[DFT-r2SCAN] RhVO₄ [Cmcm]: energy relative to competing phases = 34 meV atom⁻¹
[r²SCAN+D4] P2BrCl7 [P21]: crystal density = 2.26 g/cc
[PBEsol+DMFT at 300 K] MnTiI4 [P-3m1], double counting: following, kelvin: 300: magnetic-ion share of the DMFT DOS at the gap edge where that share is smaller (0 if gapless or if a wide band sets the gap) = 89 %
[DFT-r2SCAN] EuFe₂As₂ [I4/mmm]: K0 = 62 GPa [lab value: bulk modulus = 39.3 GPa (tetragonal, powder, 300 K, high-pressure XRD)]
[DFT-r2SCAN] RbNaCdSe2 [P3m1]: crystal density = 4.19 g/cc, cohesive energy per atom = 2.71 eV atom⁻¹
[DFT-r2SCAN] Ba₃CrS₅ [P6₃/mcm]: highest magnetic moment on any atom = 2.72 μ_B, volume magnetization μ0M = 0.01 T, absolute DOS spin polarization at EF = 3 %, ferromagnetic stabilization energy relative to the lowest competing magnetic order = -49.3 meV per magnetic atom [lab value: Ba3CrS5 (hexagonal, dimerized face-sharing CrS6 chains, P-62c): ordered moment = 1.03 μB (for Cr, 4 K, neutron powder diffraction)]
[r²SCANh] PbLaO2Cl [P21/m]: net spin moment = 0.0 Bohr magnetons per atom
[DFT-PBE] Ba₂BeP₂ [Ibam]: net spin moment = 0.0 Bohr magnetons per atom